{"compound": "HfZrCo₂Sb₂", "space_group": "P4̄m2", "system": "(1 1 0) slab, spin polarization neglected", "method": "r2SCAN", "γ_surf [J m-2]": 2.1}
{"compound": "Ba₃Sr₂Co₂N₄", "space_group": "P2₁/c", "system": "temperature: 300", "method": "Boltzmann equation in PET-OMat, on a structure that the potential relaxed and DFT didn't", "isotropic average of the lattice thermal conductivity κl at 300 K from MLP-based BTE calculations [W/(m K)]": 1.07, "MLIP-BTE lattice thermal conductivity κL in the best-conducting direction at 300 K [W/(m K)]": 1.16, "κL along the lowest-κ direction at 300 K (MLIP, BTE) [W/(m K)]": 1.02, "highest-to-lowest directional ratio of lattice thermal conductivity κl at 300 K obtained by solving the BTE with a machine learning potential (MLP)": 1.14, "directionally averaged lattice thermal conductivity κL of the isotopically pure crystal at 300 K from the phonon BTE with an ML potential [W/(m K)]": 1.07, "MLIP-BTE average phonon linewidth normalized by frequency at 300 K [%]": 4.44}
{"compound": "PoTe", "space_group": "P3̄m1", "method": "r2SCAN+rVV10", "formation energy [eV/atom]": 0.0}
{"compound": "BeB2S4", "space_group": "I-4", "method": "r2SCAN", "Debye-averaged speed of sound [km s⁻¹]": 5.91, "highest acoustic velocity v_max over all propagation directions [km s⁻¹]": 9.36, "minimum sound velocity over all directions [km s⁻¹]": 4.40, "polycrystalline specific acoustic impedance ρv_L [MRayl]": 23.1, "Cahill–Watson–Pohl κL,min at T = 300 K [W/(m K)]": 1.37}
{"compound": "Cs₃AsTe₃", "space_group": "R3m", "system": "(123̄2) slab", "method": "r2SCAN+rVV10", "γ_surf [J m-2]": 0.3}
{"compound": "CdAlGe3Si3AsSe", "space_group": "R3m", "method": "r2SCAN", "magnetization M [μ_B/atom]": 0.0}
{"compound": "ZrOSe", "space_group": "P213", "method": "G0W0 for the filled bands (from r2SCAN, with r2SCAN's spin-orbit coupling)", "computed QP gap at the G0W0 level [eV]": 3.06, "G0W0 upper valence band width [eV]": 5.75, "computed Eg − W(upper VB) in G0W0 [eV]": -2.69}
{"compound": "LiAlGeO₄", "space_group": "Imma", "method": "HSE06", "atomic volume [Å^3/atom]": 9, "lab value": "LiAlGeO4 (R-3): volume 11.98 Å³/atom (diffraction)"}
{"compound": "LaGaN₂", "space_group": "Pbca", "method": "r2SCAN", "ρ_calc [g/cm³]": 6.31, "energy relative to competing phases [meV atom⁻¹]": 106, "cohesive energy (E_coh) [eV/atom]": 5.09}
{"compound": "ScSbO4", "space_group": "I41md", "system": "temperature: 300", "method": "Boltzmann equation in r2SCAN", "average κL at 300 K (BTE, r2SCAN) [W/(m K)]": 19.64, "lowest directional κL at 300 K (r2SCAN, phonon BTE) [W/(m K)]": 18.42, "ratio of maximum to minimum directional lattice thermal conductivity at 300 K from the Boltzmann transport equation with the r2SCAN functional": 1.20, "average frequency-normalised phonon linewidth at 300 K (Boltzmann transport, r2SCAN) [%]": 1.09, "fraction of the phonon thermal conductivity carried by interband tunneling at 300 K (r2SCAN BTE) [%]": 2.04}
{"compound": "ReTcB₄", "space_group": "Pmmn", "method": "r2SCAN", "magnetization M [μ_B/atom]": 0.0}
{"compound": "tellurium dioxide (TeO₂)", "space_group": "Pbcn", "system": "(1 1 0) slab", "method": "r2SCAN", "valence band maximum below the vacuum level [eV]": 6.2}
{"compound": "Co₃RuB₄", "space_group": "Pm", "method": "r2SCAN", "atomic volume [Å^3/atom]": 8}
{"compound": "HfZr₂O₃", "space_group": "P6̄2m", "method": "r2SCAN", "formation energy [eV/atom]": -2.9}
{"compound": "La₂O₂(O₂)", "space_group": "P1̄", "method": "r2SCAN, of the electrons alone, at long wavelengths", "linear birefringence": 0.132, "refr. index": 1.908}
{"compound": "TiRuAs", "space_group": "P6̄2m", "system": "(101̄1) slab", "method": "r2SCAN+rVV10", "γ_surf [J m-2]": 1.7}
{"compound": "Pb₄La₂O₇", "space_group": "P1̄", "method": "r2SCAN with independent particles and HSE06's gap, where absorption reaches 1 per μm", "remark": "by direct transitions alone, 0.09 eV above the indirect gap", "threshold energy hν for an absorption coefficient of 1 per micron [eV]": 3.50}
{"compound": "AlGeTe", "space_group": "R3̄m", "method": "r2SCAN+rVV10", "magnetization M [μ_B/atom]": 0.0}
{"compound": "Tl₅VO₅", "space_group": "P2₁", "method": "HSE06", "computed E_gap [eV]": 2.4}
{"compound": "Rb₂K₄O", "space_group": "P6̄m2", "method": "r2SCAN", "formation energy [eV/atom]": -0.5}
{"compound": "MgZrTiB₆", "space_group": "P6mm", "system": "spin-orbit: if heavy", "method": "phonons alone in r2SCAN, at 300 K", "resistivity due to electron-phonon scattering at 300 K [micro-ohm cm]": 6.42, "electronic mean free path ℓ at T = 300 K from r²SCAN, with any spin–orbit coupling correction included [nm]": 44.2}
{"compound": "Ir₆Bi₅S₂", "space_group": "R3̄m", "method": "r2SCAN", "magnetization M [μ_B/atom]": 0.0}
{"compound": "W₂TeS₃", "space_group": "Cm", "method": "r2SCAN+rVV10", "magnetization M [μ_B/atom]": 0.0}
{"compound": "CdZnSbAs", "space_group": "P2₁2₁2₁", "method": "HSE06", "computed smallest direct gap [eV]": 0.77}